{"formula": "wurtzite ZnS", "sg": "P6_3mc, No. 186", "xc": "GW (G0W0 from PBE)", "computed energy gap [eV]": 3.22, "experiment": "band gap = 3.91 eV (2H, 2 K, gap at Gamma)"}
{"formula": "Pb2Sn2Se3S", "sg": "I4/mmm", "case": "at 0.5 GPa", "xc": "DFT-PBE", "computed energy gap [eV]": 0.00}
{"formula": "Fe4Co3Pt", "sg": "P4/mmm, No. 123", "xc": "DFT-PBEsol", "computed energy gap [eV]": 0.00}
{"formula": "Cs2Pb2Cl3Br3", "sg": "Pmm2, No. 25", "xc": "HSE06@PBE", "computed energy gap [eV]": 2.40, "experiment": "CsPbBr1.5Cl1.5 (alloy, Pnma): band gap = 2.6 eV (diffuse reflectance)"}